When BS (rhombohedral layered r-BS, R-3m) is measured, the highest zone-centre phonon is 1041 cm⁻¹ (powder, Raman scattering). We ran SevenNet-0+D3(BJ) (machine-learned potential) on orthorhombic boron monosulfide in Fmm2 (remark: without LO-TO splitting) and found that its maximum zone-center phonon frequency (no LO-TO splitting) is 776 1/cm.
We ran r²SCAN on rhombohedral Ag3K3P2 in R-3m (fixed K3Ag3As2 cell) (remark: without LO-TO splitting) and found that its maximum zone-center phonon frequency (no LO-TO splitting) is 299 1/cm.
When rhombohedral ordered Cd0.75Hg0.25Te in R3m (uniaxially strained by +2.25% along [1-100], zero transverse strain) is calculated with r²SCAN (remark: without LO-TO splitting), the maximum zone-center phonon frequency (no LO-TO splitting) is 150 1/cm.
We ran GGA-PBEsol on tetragonal Ga2N4ScY in P4mm (fixed YScIn2N4 cell) (remark: without LO-TO splitting) and found that its maximum zone-center phonon frequency (no LO-TO splitting) is 677 1/cm.